According to RPBE, Ta2ReOs (space group Fm-3m) (compare: elements) has a RPBE equilibrium volume of 16.50 Å^3/atom and a ΔE$_f$ (RPBE) of -0.348 eV/atom.
At the RPBE level, Fe7CoAlSn (space group R3m) (compare: mixture) shows a RPBE equilibrium volume of 12.85 Å^3/atom, a ΔE$_f$ (RPBE) of -0.057 eV/atom and a maximum local magnetic moment (RPBE) of 2.64 μB.
At the RPBE level, Fe2TaSi (space group Fm-3m) (compare: mixture) shows a RPBE equilibrium volume of 12.76 Å^3/atom, a ΔE$_f$ (RPBE) of -0.378 eV/atom and a maximum local magnetic moment (RPBE) of 0.97 μB.
According to RPBE, ThGaSi (space group I41md) (compare: mixture) has a RPBE equilibrium volume of 21.96 Å^3/atom and a ΔE$_f$ (RPBE) of -0.570 eV/atom.
At the RPBE level, the Ni-Zn compound NiZn$_3$ (space group Pm$\bar{3}$m, No. 221) (compare: mixture) shows a RPBE equilibrium volume of 13.63 Å^3/atom and a ΔE$_f$ (RPBE) of -0.140 eV/atom.
At the RPBE level, SiO2 (space group I-42d) (compare: structure) shows a RPBE equilibrium volume of 19.71 Å^3/atom and a ΔE$_f$ (RPBE) of -2.369 eV/atom. Measurements on SiO2 (P3221) find a volume of 12.57 Å³/atom (diffraction). Measurements on SiO2 (phase not stated) find a formation enthalpy of -217.7 kcal/mol (298 K, crystalline).
According to RPBE, β-B$_2$O$_3$ (compare: structure) has a RPBE equilibrium volume of 7.84 Å^3/atom and a ΔE$_f$ (RPBE) of -2.164 eV/atom. When B2O3 (P3121) is measured, the volume is 9.05 Å³/atom (diffraction). When B2O3 (phase not stated) is measured, the formation enthalpy is -1263.6 kJ/mol (298 K).
According to RPBE, titanium vanadium nitride (Ti$_4$VN$_4$) (space group I4/m, No. 87) (compare: mixture) has a RPBE equilibrium volume of 10.50 Å^3/atom, a ΔE$_f$ (RPBE) of -1.357 eV/atom and a maximum local magnetic moment (RPBE) of 0.08 μB.
According to RPBE, willemite-II Si3N4 (space group I-43d) (compare: structure) has a RPBE equilibrium volume of 9.92 Å^3/atom and a ΔE$_f$ (RPBE) of -0.777 eV/atom. Experimentally, Si3N4 (P63/m) has a volume of 10.39 Å³/atom (200 K, diffraction). Experimentally, Si3N4 (β, P63) has a formation enthalpy of -827.8 kJ/mol.
At the RPBE level, the Os-Cu-Al compound Os$_3$CuAl$_6$ (space group P4/mmm, No. 123) (compare: mixture) shows a RPBE equilibrium volume of 14.15 Å^3/atom and a ΔE$_f$ (RPBE) of -0.458 eV/atom.
At the RPBE level, ThNi2Ir3 (space group P6/mmm) (compare: mixture) shows a RPBE equilibrium volume of 16.60 Å^3/atom and a ΔE$_f$ (RPBE) of -0.549 eV/atom.
At the RPBE level, barium calcium ruthenium antimonide (Ba$_2$CaRuSb$_3$) (space group P2$_1$/m, No. 11) (compare: mixture) shows a RPBE equilibrium volume of 35.75 Å^3/atom and a ΔE$_f$ (RPBE) of -0.765 eV/atom.
According to RPBE, nickel thorium nitride (NiTh$_4$N$_4$) (space group I4/mmm, No. 139) (compare: mixture) has a RPBE equilibrium volume of 17.02 Å^3/atom and a ΔE$_f$ (RPBE) of -1.238 eV/atom.
At the RPBE level, Co2Fe3Dy (space group P6/mmm) (compare: mixture) (remark: 4f levels left out) shows a RPBE equilibrium volume of 14.87 Å^3/atom and a ΔE$_f$ (RPBE) of -0.109 eV/atom.
At the RPBE level, Fe(SCN)$_2$ (space group C2/m, No. 12) (compare: mixture) shows a RPBE equilibrium volume of 19.34 Å^3/atom and a ΔE$_f$ (RPBE) of 0.241 eV/atom.
According to RPBE, Ge$_2$SiO$_6$ (space group P4$_2$/mnm, No. 136) (compare: mixture) has a RPBE equilibrium volume of 9.37 Å^3/atom and a ΔE$_f$ (RPBE) of -1.691 eV/atom.